Computed values

When tetragonal Pt2NiGe2 [P4/mbm] (at a pressure of 5 GPa) is calculated with DFT (r2SCAN) (remark: doubtful), the cell parameter a is 6.497 Å and the unit-cell edge length c is 3.440 Å. We ran r2SCAN+SOC on tetragonal AgTaHf [P4/nmm] and found that its density of states N(E) averaged over approximately E_F ± 0.2 eV is 0.807 states/eV per atom. When rhombohedral rubidium hexafluoroiridate(V) [R-3m] is calculated with DFT (PBEsol), the largest on-site spin moment is 1.231 μB. When rhombohedral Sc2GeAt2 [R-3m] is calculated with HSE06+D3(BJ), the calculated E_g is 0.46 eV. We ran RPA@r2SCAN on hexagonal copper(II) sulfide [P63mc] and found that its relative total energy (C2/m phase taken as zero) is 20.84 meV per atom. We ran DFT (PBEsol) on post-aragonite SrCO3 [Pmmn] and found that its min. optical phonon freq. at Γ (imag. as negative) is -28.15 cm⁻¹. We ran rev-vdW-DF2 on trigonal Mo3VS7Te [P3m1] and found that its density of states N(E) averaged over approximately E_F ± 0.4 eV is 0.286 states/eV per atom, its spin polarisation near the Fermi level is -10.82 % and its largest on-site spin moment is 0.572 μB. Measurements on unstrained Li3VO4 (Pmn21) find an optical gap of 3.87 eV (single crystal, UV-visible transmission edge). When monoclinic lithium orthovanadate [P2/c] (constrained to the Li3NbO4 lattice) is calculated with WC, the calculated E_g (direct) is 2.498 eV. We ran LAK on monoclinic Ca4Mg2As2BiSb [Cm] (+1% [001] uniaxial strain) and found that its electron effective mass is 0.33 m_e. We ran PBEsol+DMFT on cubic GaCoFeV [F-43m] and found that its largest paramagnetic-state d-shell local moment at long times is 0.592 μB, its largest instantaneous d-shell magnetic moment is 1.801 μB and its QP mass enhancement is 1.843. We ran DFT (PBEsol) on orthorhombic Zn3IrZr4 [Pmmm] and found that its density of states N(E) averaged over approximately E_F ± 0.2 eV is 0.628 states/eV per atom. When monoclinic ZrHfI4Cl2 [C2] (ε_biax = -1% in the (001) plane) is calculated with r2SCAN+D3(BJ), the E_strained − E_unstrained is 0.738 meV per atom and the mean in-plane stress σ_∥ (positive = tensile) is -0.230 GPa. We ran MACE-MPA-0 (machine-learned potential) on PtNi6Cu [P4/mmm] (remark: without LO-TO splitting) and found that its maximum zone-center phonon frequency (no LO-TO splitting) is 247 cm⁻¹. We ran DFT (r2SCAN) on orthorhombic BiSc8SbTe6 [Fmm2] (-1% [010] uniaxial strain) and found that its density of states N(E) averaged over approximately E_F ± 0.4 eV is 0.586 states/eV per atom, its E_strained − E_unstrained is 0.509 meV per atom and its applied uniaxial stress (σ > 0 for tension) is -0.750 GPa. When orthorhombic Pt2MgSi2 [Cmcm] is calculated with hybrid DFT (HSE06), the calculated E_g is 0.00 eV. We ran TM on tetragonal InFe2Si [P4/mmm] (spin polarisation off) and found that its density of states N(E) averaged over approximately E_F ± 0.4 eV is 1.134 states/eV per atom and its ΔE relative to the FM-initialized calculation is 13.94 meV per Fe atom. We ran DFT (r2SCAN) on tetragonal InAuMg2S4 [I-42m] (ε_biax = +3% in the (001) plane) and found that its hole eff. mass (directional harmonic avg.) is 2.698 m_e, its E_strained − E_unstrained is 6.520 meV per atom and its mean in-plane stress σ_∥ (positive = tensile) is 1.484 GPa. We ran HSE06+D3 on hexagonal mercuric oxide (+1% [11-20] uniaxial strain) and found that its calculated E_g (direct) is 2.827 eV, its E_strained − E_unstrained is 0.102 meV per atom and its applied uniaxial stress (σ > 0 for tension) is 0.335 GPa. When monoclinic BiSr2SbO4BrCl [Pm] (at a pressure of 4 GPa) is calculated with WC, the hole eff. mass (directional harmonic avg.) is 1.280 m_e. We ran rev-vdW-DF2 on AgGaP2SeS5 [P1] and found that its formation energy from the elements is -0.36 eV atom⁻¹. When rhombohedral Be2SrNa2F8 [R-3m] is calculated with DD-PBE0, the calculated E_g (direct) is 13.01 eV. We ran B3LYP on Sr2SnS3 [C2/m] (remark: doubtful: it includes the strain energy of another functional's geometry) and found that its energy difference ΔE with respect to the Immm ordered configuration is 5.722 meV per atom. We ran OFR2 on Ti4InC2O [P-6m2] and found that its formation energy from the elements is -1.35 eV atom⁻¹. When La2CoGa10 [I4/mmm] is calculated with DFT (r2SCAN), the formation energy from the elements is -0.50 eV atom⁻¹. Experiment gives CdSiAs2 (I-42d) a formation enthalpy of -74.5 kJ/mol. When CdSiAs2 [Amm2] is calculated with PBEsol+D3(BJ) (remark: doubtful: it includes the strain energy of another functional's geometry), the formation energy from the elements is 0.10 eV atom⁻¹. We ran DFT-LDA on Ti3Sn [Pm-3m] (-0.8% biaxial strain in the (001) plane) (remark: doubtful) and found that its Fermi-surface average of v_F is 1.996 10⁵ m/s. We ran HSE06+D3 on monoclinic C2H6Zn [P21/c] (remark: doubtful) and found that its hole eff. mass (directional harmonic avg.) is 2.776 m_e. We ran hybrid DFT (HSE06) on monoclinic TiSn2Te2Se4 [C2/m] (ε_biax = -1% in the (001) plane) and found that its calculated E_g is 0.00 eV. In experiments on Hf3S5Se (alloy, P-3m1), the band gap is 1.73 eV (300 K, optical absorption edge). We ran GW (G₀W₀@r2SCAN) on rhombohedral Hf3S5Se [R3] and found that its calculated E_g (direct) is 2.586 eV. When rhombohedral Tl2SrSe2O8 [R-3m] is calculated with HSE06+BSE, the lowest direct exciton binding energy is 1.369 eV, the E_opt (first bright exciton) is 5.026 eV and the refractive index at λ = 589 nm from the Bethe–Salpeter equation is 2.017. When Sr2CoGe [R3m] (+2% uniaxial strain along [0001]) is calculated with hybrid DFT (HSE06), the density of states N(E) averaged over approximately E_F ± 0.2 eV is 0.785 states/eV per atom. When rhombohedral ZnNa4Sb2 [R-3m] is calculated with DFT (PBEsol), the atomic volume is 31.6 Å³/atom.